Calculated properties

Within r2SCAN+D3(BJ), Lu2HfZrN2O4 (space group #5) is found to have a volume of 13 Å³ per atom.
Pb2Sb2STe4 (space group #160) was studied in rVV10, where its volume equals 34 Å³ per atom.
ordered Cd0.75Zn0.25Se (space group #121) was studied in MS-PBEl, where its volume equals 28 Å³ per atom.
Within PET-OMat-S (machine-learned potential), monoclinic Ba2BiTaO6 ((100)-plane biaxial strain: +3%) is found to have a volume of 17 Å³ per atom.
Within r2SCAN, Pt3In (space group #65) is found to have a volume of 16 Å³ per atom. In experiments on Pt3In (Pm-3m), the volume is 15.86 Å³/atom (diffraction).
Within GFN1-xTB (tight binding), Ga2AlBP4 (space group #156) ((10-10)-plane biaxial strain: +1.5%) is found to have a volume of 20 Å³ per atom.
ordered K0.2Na0.8I (space group #166) was studied in rMS-RPBEl, where its volume equals 40 Å³ per atom.
Within r2SCAN+D3(BJ), CaMgSi3 (space group #31) is found to have a volume of 22 Å³ per atom.
Within r2SCAN, MgCd2ZnSe4 (space group #160) is found to have a volume of 27 Å³ per atom.
Within PBEsol, fluorite CdF2 (space group Fm-3m) (-1.5% uniaxial strain along [111]) is found to have a volume of 13 Å³ per atom. In the lab, unstrained CdF2 (Fm-3m) shows a volume of 13.03 Å³/atom (diffraction).
Within GFN1-xTB (tight binding), V4C3O (space group #65) is found to have a volume of 9 Å³ per atom.
AgCuZnSiTe2Se2 (space group #1) was studied in LDA, where its volume equals 24 Å³ per atom.
Mg4ZnS4Te (space group #44) was studied in PBEsol, where its volume equals 24 Å³ per atom.
La2P (space group Pnnm) was studied in HSE06, where its volume equals 33 Å³ per atom.
Within PET-OMat-S (machine-learned potential), BaMnSn (space group P4/nmm) is found to have a volume of 32 Å³ per atom.
PtAgZn2 (space group Fm-3m) was studied in WC, where its volume equals 15 Å³ per atom.
Within LDA, AuCuCoSn (space group P3m1) (at 5 GPa) is found to have a volume of 16 Å³ per atom.
ZrAsP (space group #129) was studied in LDA, where its volume equals 17 Å³ per atom.
Sc2Al3AgSe8 (space group #44) was studied in LDA, where its volume equals 22 Å³ per atom.
Within r2SCAN, Au2Zn (space group #36) is found to have a volume of 17 Å³ per atom.
Within PBEsol, CdHgZnSe3 (space group #44) is found to have a volume of 26 Å³ per atom.
Zr2IClBr4 (space group Pm) was studied in r2SCAN+D3(BJ), where its volume equals 32 Å³ per atom.
Within PBEsol, LaAgAu3In (space group R3m) is found to have a volume of 21 Å³ per atom.
MgTa3B8 (space group #191) was studied in BLYP, where its volume equals 10 Å³ per atom.